1. 2H-MoTe2 in P63/mmc: vdW-DF-cx formation energy per atom -0.3 eV atom⁻¹ [expt.: MoTe2 (P21/m): formation enthalpy = -84 kJ/mol (powder, 298.15 K, quoted from O'Hare and Hope)]
2. Zr3Ti2MoN in Fd-3m: r²SCAN formation energy per atom -0.6 eV atom⁻¹
3. gamma-SnF2 in P41212: r2SCAN+rVV10 formation energy per atom -2.4 eV atom⁻¹ [expt.: SnF2 (monoclinic, C2/c): formation enthalpy = -649 kJ/mol]
4. vanadium tungsten oxide (VW6O12) in R3: r²SCAN formation energy per atom -2.1 eV atom⁻¹
5. Sr2SF2 in P-3m1: PBE0 formation energy per atom -3.4 eV atom⁻¹
6. scandium niobium molybdenum carbide (ScNbMoC3) in P3m1: GGA-PBEsol formation energy per atom -0.5 eV atom⁻¹
7. MnCo3 in I4/mmm: r²SCAN formation energy per atom -0.1 eV atom⁻¹
8. potassium indium bismuth antimonide (K2In2BiSb) in P4/nmm: GGA-PBEsol formation energy per atom -0.3 eV atom⁻¹
9. beryllium palladium sulfide (BePd2S3) in I-4m2: r²SCAN formation energy per atom -0.7 eV atom⁻¹
10. Ga4SiS4 in I-4: HSE formation energy per atom -0.6 eV atom⁻¹
11. BaWO3F2 in P2_1: r²SCAN formation energy per atom -3.1 eV atom⁻¹
12. Be2Si2AsP3 in C2: r2SCANh formation energy per atom -0.4 eV atom⁻¹